Calculated properties

At the PBEsol level, Zr3Ge3N8 (#166) shows a heat of formation of -0.67 eV per atom.

According to PET-MAD-S 1.6 (machine-learned potential), LiZn2AlSe4 (I-4) has a V/N of 22.7 Å^3/atom.

At the rVV10 level, PtTe5 (Cmmm) (at 3 GPa) (remark: without LO-TO splitting) shows a top zone-centre optical mode of 151 cm^-1.

At the PBEsol level, SnGe2SiO8 (#81) (remark: doubtful) shows a m_h* (harmonic average over directions) of 4.330 m₀.

According to r2SCAN, anatase-type zirconium oxide (#141) has a low-frequency dielectric constant of 15.2. In experiments on ZrO2 (phase not stated), the static permittivity is 25 (gate dielectric).

At the r2SCAN level, Cs5CuAs2 (R-3m) shows a m_h* (harmonic average over directions) of 0.884 m₀ and a maximum zone-centre phonon frequency ω_max of the modelled cell of 258.5 cm^-1.

At the PBEsol level, W4Pt (#166) shows a DOS within ~0.2 eV of E_F of 0.950 states/eV per atom, an arithmetic mean of the Voigt and Reuss shear moduli of 104.5 GPa, a Young's modulus E in the Hill approximation of 281.5 GPa, a C11 of 481.1 GPa, a C12 of 272.6 GPa and a C13 of 170.0 GPa.

According to r2SCAN+D3(BJ), Hf3Zr2S6Se4 (P3m1) (at 2 GPa) has a V/N of 22.4 Å^3/atom.

At the LDA level, Pb2SnSSe2 (#164) shows a V/N of 25.9 Å^3/atom.

At the PET-OMAD-S+D3(BJ) (machine-learned potential) level, KNaCu2Se2 (#164) (-1% biaxial strain in the (0001) plane) (remark: without LO-TO splitting) shows a top zone-centre optical mode of 241 cm^-1.

According to PBEsol+U, Ti4Ni4In2BiSb (I-4) has a V/N of 16.6 Å^3/atom.

According to rVV10, Ge2LaNbO6 (R3) has a heat of formation of -2.37 eV per atom.

At the PET-MAD-S 1.6 (machine-learned potential) level, TaGeSe2 (#187) shows an arithmetic mean of the Voigt and Reuss shear moduli of 24.64 GPa, a Young's modulus E in the Hill approximation of 65.53 GPa, a C11 of 111.2 GPa, a C12 of 31.11 GPa, a C13 of 32.85 GPa and a C33 of 171.8 GPa.

According to PBEsol, Ga2Se2Te (#109) (-1% uniaxial strain along [001]) has a V/N of 28.0 Å^3/atom. When unstrained Ga2Se2Te (I41md) is measured, the volume is 28.26 Å³/atom (diffraction).

At the PBEsol level, CdNiC2O6 (#148) (+2% biaxial strain in the (0001) plane) shows a largest single-site spin moment (m_max) of 1.602 Bohr magnetons, a strain energy per atom of 5.746 meV per atom and a mean in-plane normal stress in the tension-positive convention of 4.577 GPa.

According to SCAN, TiPtAl5 (#123) has a DOS within ~0.2 eV of E_F of 0.449 states/eV per atom.

According to r2SCAN, TiSn2Se6 (#12) (remark: doubtful: the gap is so narrow that the bands may be crossed or inverted) has a calculated VBM–CBM gap of 0.02 eV.

According to HISS, NbRu3 (#25) has a calculated VBM–CBM gap of 0.00 eV. In experiments on NbRu3 (phase not stated), the band gap is 0 eV (a metal, no gap).

According to r2SCANh, Ga5P2AsSb2 (#160) has a calculated direct gap E_g,dir of 0.410 eV.

At the r2SCAN level, CoAu3 (R-3m) shows a theoretical density of 16.59 g cm⁻³, an average nearest-neighbor distance of 2.727 Å, a length of lattice vector a of 2.840 Å, a lattice parameter c of 27.92 Å and a ⟨d⟩ from the Au site to its 12 NNs of 2.871 Å.

According to HISS+SOC, SrHfP2O8 (#147) has a lowest Γ-point phonon frequency excluding acoustic modes (imaginary reported as negative) of -50.87 cm^-1.

At the MACE-MPA-0 (machine-learned potential) level, SrZn2Ag3 (#191) shows a C44 of 25.11 GPa, a Poisson's ratio (Hill) of 0.301, a polycrystalline longitudinal elastic wave velocity v_l of 3.425 km/s, a speed of sound (shear waves, polycrystal) of 1.827 km/s and a Debye temperature (elastic) of 219.3 K.

According to r2SCAN, Nb2PdC (R-3m) has a lowest Γ-point phonon frequency excluding acoustic modes (imaginary reported as negative) of 78.39 cm^-1.

According to N12, Ba3SrTaNbO9 (#156) (remark: doubtful: it includes the strain energy of another functional's geometry) has a heat of formation of -2.91 eV per atom.

According to PET-OMat-S (machine-learned potential), AgNiCu2 (Pmm2) (remark: without LO-TO splitting) has a top zone-centre optical mode of 243 cm^-1.

According to HSE06, KScCdF6 (#149) has a V/N of 17.8 Å^3/atom.

At the PET-OMat-S (machine-learned potential) level, In2Al2NSb3 (#25) shows a heat of formation of 0.04 eV per atom.

According to r2SCAN, PbSnSSe (R3m) (+2.4% biaxial strain in the (0001) plane, other dimensions held) (remark: doubtful: the cells may differ in a second way, such as a distortion that only some of them made, so their differences needn't come from the stated change) has an average nearest-neighbor distance of 2.927 Å, a minimum first-shell coordination distance d_min of Se of 2.941 Å and a d_max from Se to its first coordination shell of 3.192 Å.

According to r2SCAN-L, TiRhPtAl (I-4m2) has a V/N of 14.6 Å^3/atom.

At the LDA level, CsZnAs (#187) shows a heat of formation of -0.46 eV per atom.

According to r2SCAN+SOC, Mo2TaSi3 (#38) has a DOS within ~0.2 eV of E_F of 0.462 states/eV per atom.

According to PBEsol, Ru2AgCu3 (#38) has a Debye temperature (elastic) of 317.5 K.